| formula | space group | case | functional | remark | result | expt. |
|---|---|---|---|---|---|---|
| RhCo$_7$ | Fm$\bar{3}$m, No. 225 | - | PET-OMat-S (machine-learned potential) | - | arithmetic mean of the Voigt and Reuss shear moduli 89.01 GPa; Young's modulus (Voigt–Reuss–Hill average) 226.2 GPa; C$_{11}$ 229.7 GPa; C$_{12}$ 131.7 GPa; C$_{44}$ 132.6 GPa; Poisson's ratio (Voigt–Reuss–Hill average) 0.271 | - |
| Ba$_2$SH$_2$ | I4/mmm, No. 139 | - | N12 | - | C$_{13}$ 20.21 GPa; C$_{33}$ 76.03 GPa; C$_{44}$ 7.27 GPa; Poisson's ratio (Voigt–Reuss–Hill average) 0.330; longitudinal wave speed c$_L$ in a polycrystal 3.548 km s⁻¹; transverse sound velocity v$_t$ of the polycrystalline aggregate 1.787 km s⁻¹ | - |
| LiC$_2$O$_2$ | C2/m, No. 12 | +2% biaxial strain in (010), no Poisson relaxation | HSE06 hybrid DFT | - | mean nearest-neighbor separation 1.395 angstrom; shortest O–X distance (X in the first shell) 1.245 angstrom; d$_{max}$ from O to its first coordination shell 1.250 angstrom | - |
| Nb4CN | I-4m2 | - | PET-OMAD-S (machine-learned potential) | - | C$_{44}$ 67.61 GPa; Poisson's ratio (Voigt–Reuss–Hill average) 0.341; longitudinal wave speed c$_L$ in a polycrystal 6.000 km s⁻¹; transverse sound velocity v$_t$ of the polycrystalline aggregate 2.949 km s⁻¹; Debye temperature Θ$_D$ from the average sound velocity 411.7 K | - |
| InAlN$_2$ | R$\bar{3}$m, No. 166 | +3.6% biaxial strain in (0001), no Poisson relaxation | r2SCAN meta-GGA | - | strain-induced change in total energy 43.38 meV per atom; half-trace of the in-plane stress tensor (compression negative) 17.45 GPa | - |
| LiMnO$_2$ | P2/c, No. 13 | - | PET-OMat-S (machine-learned potential) | - | cell volume per atom 9.7 Å^3/atom | LiMnO2 (Pmmn): volume 9.23 Å³/atom (diffraction) |
| Sm$_2$ZnGa | P4/mmm, No. 123 | - | PBEsol+SOC | - | net spin moment 2.95 Bohr magnetons per atom | - |
| Fr$_2$MoCuI$_6$ | Fm$\bar{3}$m, No. 225 | pressure: 1 GPa | DFT (PBEsol) | not the ground state | maximum atom-resolved spin moment 2.357 μ_B | - |
| Ga$_3$P$_2$As | Pmn2$_1$, No. 31 | - | DFT (PBEsol) | - | cell volume per atom 20.9 Å^3/atom | - |
| BiSbSe$_3$ | Pmn2$_1$, No. 31 | - | r²SCAN+D3(BJ) | - | cell volume per atom 28.1 Å^3/atom | - |
| Cu$_3$Al$_3$SiSe$_8$ | P$\bar{4}$, No. 81 | - | PET-OMAD-S (machine-learned potential) | - | formation enthalpy -0.56 eV per atom | - |
| Ba$_2$CdF$_6$ | P$\bar{3}$m1, No. 164 | - | r2SCAN meta-GGA | without LO-TO splitting | top zone-centre optical mode 443 cm-1 | - |
| HfZrN | P3m1, No. 156 | - | MS2 | - | cell volume per atom 15.7 Å^3/atom | - |
| SnSiGe$_2$ | Pm, No. 6 | -1% uniaxial strain parallel to [010] | PET-OMAD-S (machine-learned potential) | - | frequency of the lowest Γ-point optical mode (negative values denote imaginary frequencies) 31.16 cm-1 | - |
| CaBeSi | F$\bar{4}$3m, No. 216 | - | r2SCAN meta-GGA | - | directionally averaged hole effective mass (harmonic mean) 0.475 mₑ | - |
| Ag$_4$CaSb$_2$ | R$\bar{3}$m, No. 166 | - | HSE12s+SOC | - | theoretical bandgap 0.00 eV | - |